DFT results

Measurements on CrSiTe3 (R-3) find a saturation moment per atom of 0.6 μB (layered van der Waals honeycomb, single crystal, 2 K, isothermal magnetization).
Task: estimate the DFT (LDA) result for chromium silicon telluride in R-3.
Answer: magnetic moment 0.60 Bohr magnetons per atom

Task: estimate the DFT-r2SCAN result for a CoCrV4(110) slab in P4/mmm (film 6.1 angstroms in thickness) (remark: doubtful).
Answer: magnetic moment 0.09 Bohr magnetons per atom

Q: What does DFT (LDA) give for a CoPd3(110) slab in P4/mmm (film 7.6 angstroms in thickness)?
A: The magnetic moment is 0.74 Bohr magnetons per atom.

Task: estimate the DFT-HSE06 result for Cu4FeGa6Mn in I4/mmm.
Answer: magnetic moment 0.42 Bohr magnetons per atom

Q: What does PBEsol+SOC give for the (001) surface of SrAgCrTe3 in P21/m (9.4 Å film)?
A: The magnetic moment is 0.51 Bohr magnetons per atom.

Q: What does DFT (LDA) give for Ge2Mn2Y in Fmmm?
A: The magnetic moment is 0.71 Bohr magnetons per atom.

Q: What does r2SCAN+rVV10 give for Co3InO8Tl in Cm?
A: The magnetic moment is 0.08 Bohr magnetons per atom.

Q: What does DFT-HSE06 give for an AuFe2Pd6(001) slab in Fmmm (film 11.7 angstroms in thickness) (remark: doubtful: the cells may be in different spin or electronic states, so their differences needn't come from the stated change)?
A: The magnetic moment is 0.96 Bohr magnetons per atom.

Q: What does WC give for a CoFeSb2Ti2(110) slab in I-42d (film 4.1 angstroms in thickness)?
A: The magnetic moment is 0.13 Bohr magnetons per atom.

Task: estimate the HISS result for HfO8Ti2V in Immm.
Answer: magnetic moment 0.08 Bohr magnetons per atom

Q: What does DFT-PBEsol give for ThNpO2Se2 in Imma?
A: The magnetic moment is 0.50 Bohr magnetons per atom.

Task: estimate the TM result for Fe2P2U in I4/mmm.
Answer: magnetic moment 0.17 Bohr magnetons per atom

Task: estimate the DFT-r2SCAN result for Co3Hf2Mn in R-3m.
Answer: magnetic moment 0.91 Bohr magnetons per atom

Task: estimate the DFT-PBEsol result for a BCo5Si2(101) slab in I4/mcm (film 5.8 angstroms in thickness).
Answer: magnetic moment 0.42 Bohr magnetons per atom

Q: What does BEEF-vdW give for a Bi2F8Fe(110) slab in C2/m (film 11.5 angstroms in thickness)?
A: The magnetic moment is 0.36 Bohr magnetons per atom.

Task: estimate the DFT-r2SCAN result for the (100) surface of Fe8Sn in I4/mmm (11.3 Å film).
Answer: magnetic moment 2.47 Bohr magnetons per atom